{"formula": "NbMo2", "sg": "I4/mmm", "case": "(001) surface, 14.3 Å film", "xc": "HSE06 hybrid DFT", "calculated band gap [eV]": 0.0}
{"formula": "Rb2MgCdF6", "sg": "Fm-3m", "xc": "r2SCAN meta-GGA", "formation enthalpy [eV per atom]": -3.1}
{"formula": "LaNi2SbC", "sg": "Cmcm", "xc": "GGA-PBEsol", "compression modulus [GPa]": 115}
{"formula": "(1 0 0)-oriented tetragonal GaSe₂Tl surface", "sg": "I4/mcm, tetragonal", "case": "t_film = 4.0 Å", "xc": "HSE06 hybrid DFT", "calculated band gap [eV]": 1.5, "experiment": "bulk GaSe2Tl (monoclinic, C2/c): band gap = 1.95 eV (indirect)"}
{"formula": "trigonal Ba₃O₉Sc₂Zr", "sg": "P-3m1, trigonal", "case": "neutral point defect V_O (next to 2 Sc), 30-atom supercell", "xc": "GGA-PBEsol", "DOS near E_F (about ±0.4 eV) [states/eV per atom]": 0.610}
{"formula": "La7YCo3", "sg": "P3", "case": "neutral Y-on-La antisite (site 3 of 3), 33-atom cell, from the pure elements", "xc": "BLYP", "remark": "doubtful: it includes the strain energy of another functional's geometry", "ΔE_f [eV]": -0.1}
{"formula": "(11-20)-oriented hexagonal ClHOSr surface", "sg": "P6₃mc, hexagonal", "case": "t_film = 8.2 Å", "xc": "r2SCAN+D4", "ionization potential [eV]": 6.2}
{"formula": "tetragonal Au₂CrPd", "sg": "P4/mmm, tetragonal", "case": "neutral point defect Pd_Au, 32-atom host supercell, chemical potentials taken from the elemental phases", "xc": "vdW-DF2", "remark": "doubtful: it includes the strain energy of another functional's geometry", "ΔE_f [eV]": -0.6}
{"formula": "rhombohedral AlLaO₃", "case": "point defect Na_Al, 1 out of 8", "xc": "DD-r2SCANH", "calculated widest DOS gap near the Fermi level E_F [eV]": 5.748, "calculated HOMO-LUMO gap [eV]": 0.000, "net spin magnetic moment per cell [μ_B]": 2, "largest atomic spin magnetic moment [μ_B]": 0.135, "experiment": "undoped AlLaO3 (R-3c): band gap = 5.6 eV (single crystal, optical measurement)"}
{"formula": "triclinic Co₃O₁₂Te₄Zn", "sg": "P-1, triclinic", "xc": "MACE-MPA-0 (machine-learned potential)", "remark": "not the ground state", "compression modulus [GPa]": 94}
{"formula": "tetragonal AgRuScZr", "sg": "P4mm, tetragonal", "case": "neutral point defect V_Zr, 32-atom supercell", "xc": "HSE06 hybrid DFT", "DOS near E_F (about ±0.4 eV) [states/eV per atom]": 0.496}
{"formula": "3R-MoS₂", "sg": "R3m, rhombohedral", "case": "point defect Si_Mo, 1 out of 12", "xc": "r2SCAN+D3(BJ)", "unit-cell edge length a [Å]": 3.190, "cell length c [Å]": 18.29, "doped-site bond distance d_avg, averaged over the 6 nearest neighbours [Å]": 2.332, "ΔV_atom/V_atom [%]": 0.323}
{"formula": "Ag4CdHgSi2Se2Te6", "sg": "Cm", "xc": "r2SCAN meta-GGA", "electron effective mass [mₑ]": 0.09}
{"formula": "triclinic GeP₄Pd₂Si₅", "sg": "P1, triclinic", "xc": "r2SCAN meta-GGA", "volume per atom [Å³/atom]": 17}
{"formula": "Ti5Rh4Pd", "sg": "P4/mmm", "case": "(110) surface, 8.2 Å film", "xc": "HISS", "electron work function [eV]": 4.3}
{"formula": "orthorhombic Cd₄Nb₅Ta", "sg": "Cmmm, orthorhombic", "xc": "MS-PBEl", "remark": "doubtful: it includes the strain energy of another functional's geometry", "energy of mixing ΔE_mix (reference states: Ta₃Cd₂ and Nb₃Cd₂, both in space group I4/mmm) [meV/atom]": -3.551}
{"formula": "BiCuO₃", "case": "(001) film, thickness ≈ 13 Å, indices referred to the ordered cell", "xc": "GGA-PBEsol", "ionization potential [eV]": 5.4}
{"formula": "GaY₃Zn₂", "case": "(110) film, with a thickness of about 8 Å", "xc": "WC", "DOS near E_F (about ±0.2 eV) [states/eV per atom]": 0.777}
{"formula": "(1 0 1)-oriented tetragonal AuGaZr₄ surface", "sg": "P4/mcc, tetragonal", "case": "t_film = 6.3 Å", "xc": "r2SCAN+SOC", "electron work function [eV]": 3.7}
{"formula": "trigonal BaIO₆Rh", "sg": "P312, trigonal", "case": "neutral point defect Hᵢ, 27-atom supercell", "xc": "DD-RSH-CAM", "calculated HOMO-LUMO gap [eV]": 2.687, "net spin magnetic moment per cell [μ_B]": 1, "largest atomic spin magnetic moment [μ_B]": 0.212}
{"formula": "trigonal N₃Ta₂W", "sg": "P3, trigonal", "case": "point defect Ti_W, 1 out of 6", "xc": "GGA-PBEsol", "energy of substitution [eV]": -4.4}
{"formula": "YbHgSn", "sg": "P63mc", "case": "(11-20) surface, 9.6 Å film", "xc": "HSE06 hybrid DFT", "remark": "doubtful: the cells may differ in a second way, such as a distortion that only some of them made, so their differences needn't come from the stated change", "electron work function [eV]": 4.1}
{"formula": "Cu2GeS3", "sg": "Imm2", "case": "Bi substituting for Ge, 1 in 5", "xc": "DFT-LDA", "DOS near E_F (about ±0.4 eV) [states/eV per atom]": 0.289}
{"formula": "(1 1 0)-oriented tetragonal La₂NiY surface", "sg": "P4mm, tetragonal", "case": "t_film = 7.4 Å", "xc": "r2SCAN meta-GGA", "electron work function [eV]": 2.7}